CsKTeF₆ (space group P312, No. 149); DFT-r2SCAN (remark: doubtful: two programs disagree under PBEsol); hole effective mass (harmonic mean over directions) 4.670 m_e
carbon dioxide (space group C2/c, No. 15); rVV10 (remark: doubtful); hole effective mass (harmonic mean over directions) 2.947 m_e
Sr2NI (space group R-3m); DFT-PBEsol (remark: doubtful); hole effective mass (harmonic mean over directions) 2.955 m_e
CsAlCl2Br2 (space group R3m); DFT-PBEsol; hole effective mass (harmonic mean over directions) 1.062 m_e
SiSn (space group P3m1, No. 156), -1.5% biaxial strain in the (0001) plane; DFT-PBEsol; hole effective mass (harmonic mean over directions) 0.114 m_e; elastic strain energy 5.731 meV per atom; avg. in-plane stress (+ = tension) -2.295 GPa
Al₆MoO₁₂ (space group R-3, No. 148); DFT-r2SCAN (remark: doubtful); hole effective mass (harmonic mean over directions) 1.023 m_e
Sr3N2 (space group C2/m), -3% uniaxial strain along [100]; DFT-r2SCAN; hole effective mass (harmonic mean over directions) 1.487 m_e; elastic strain energy 2.430 meV per atom; stress along the uniaxial loading direction (positive for tension) -1.224 GPa
In7NP6 (space group I-4m2); DFT-r2SCAN; hole effective mass (harmonic mean over directions) 0.148 m_e
Sn₃SiO₈ (space group I-42m, No. 121); vdW-DF (remark: doubtful); hole effective mass (harmonic mean over directions) 4.553 m_e
C₂₀H₂₈S₄ (space group P-1, No. 2); rVV10 (remark: doubtful: the cell isn't fully relaxed); hole effective mass (harmonic mean over directions) 1.564 m_e
tetragonal tungsten trioxide (space group P4/ncc, No. 130), +0.75% uniaxial strain along [001]; WC (remark: doubtful); hole effective mass (harmonic mean over directions) 1.725 m_e
Cs₄HgP₂ (space group R-3m, No. 166); vdW-DF-cx; hole effective mass (harmonic mean over directions) 0.947 m_e; polycrystalline shear modulus in the Voigt-Reuss-Hill approximation 6.43 GPa; isotropic Young's modulus in the Voigt–Reuss–Hill (VRH) scheme 17.40 GPa; single-crystal elastic constant C11 30.97 GPa; single-crystal elastic constant C12 17.59 GPa
Mg₂Hg₂ZnTe₅ (space group I-4m2, No. 119), +2% biaxial strain in the (001) plane; DFT-PBEsol; hole effective mass (harmonic mean over directions) 0.158 m_e; elastic strain energy 3.137 meV per atom; avg. in-plane stress (+ = tension) 0.769 GPa
Rh₄Sb₄SeS₃ (space group R3, No. 146), +1.5% biaxial strain in the (0001) plane; DFT-PBEsol; hole effective mass (harmonic mean over directions) 0.377 m_e; elastic strain energy 6.011 meV per atom; avg. in-plane stress (+ = tension) 3.517 GPa
Cu₂SrSe₂ (space group P-3m1, No. 164); WC; hole effective mass (harmonic mean over directions) 0.174 m_e
tellurium dioxide (space group C2/c, No. 15), +3% shear strain between [100] and [010]; r2SCAN+rVV10; hole effective mass (harmonic mean over directions) 0.965 m_e; elastic strain energy 0.797 meV per atom; shear stress 0.549 GPa
C6H18Cr2N12 (space group R-3); r2SCAN+rVV10 (remark: doubtful: two programs disagree under rVV10); hole effective mass (harmonic mean over directions) 6.448 m_e
C₄H₁₂F₄O₂S₂Ge₂ (space group P-1, No. 2), at 4.5 GPa; rVV10; hole effective mass (harmonic mean over directions) 1.871 m_e
boron monosulfide (space group Fmm2, No. 42); r2SCAN+rVV10; hole effective mass (harmonic mean over directions) 0.654 m_e; 50th-percentile optical transition energy 7.446 eV; vs experiment: BS (R-3m): hole mass = 0.93 m_e (in the basal plane, 295 K, micro-ARPES)
rhombohedral boron nitride, +1.5% shear strain between [1-100] and [11-20]; DFT (LDA) (remark: doubtful); hole effective mass (harmonic mean over directions) 0.894 m_e
Ge4RuP4 (space group P1), -1.5% uniaxial strain along [100]; MVS; hole effective mass (harmonic mean over directions) 0.996 m_e
LaAlF6 (space group Fm-3m); DFT-HSE06 (remark: doubtful); hole effective mass (harmonic mean over directions) 5.856 m_e
oxygen (space group C2/m, No. 12), at 4.5 GPa; DFT-r2SCAN (remark: doubtful); hole effective mass (harmonic mean over directions) 2.077 m_e
strontium peroxide (space group Pa-3, No. 205); DFT-r2SCAN; hole effective mass (harmonic mean over directions) 1.681 m_e
C3H5N9 (space group P-1), at 3 GPa; DFT (LDA) (remark: doubtful); hole effective mass (harmonic mean over directions) 4.517 m_e
NaF₅ (space group I4₁/amd, No. 141); r2SCAN+D3(BJ); hole effective mass (harmonic mean over directions) 0.588 m_e
RbLiTeBr₄Cl₂ (space group C2, No. 5), on the lattice of CsLiTeBr4Cl2; DFT-PBEsol (remark: doubtful); hole effective mass (harmonic mean over directions) 6.608 m_e
La2O3 (space group Pnma); DFT-r2SCAN; hole effective mass (harmonic mean over directions) 2.466 m_e
HgMg₂SeTe₂ (space group C222, No. 21); DFT-PBEsol; hole effective mass (harmonic mean over directions) 0.375 m_e
C₆H₁₁NSe₅ (space group P1, No. 1), at 2 GPa; r2SCAN+D3(BJ)-ATM (remark: doubtful); hole effective mass (harmonic mean over directions) 2.417 m_e
Be₂HgZn₂Se₅ (space group R3m, No. 160); EV93; hole effective mass (harmonic mean over directions) 0.533 m_e
PF₄ (space group P1, No. 1); vdW-DF-C09 (remark: doubtful); hole effective mass (harmonic mean over directions) 6.258 m_e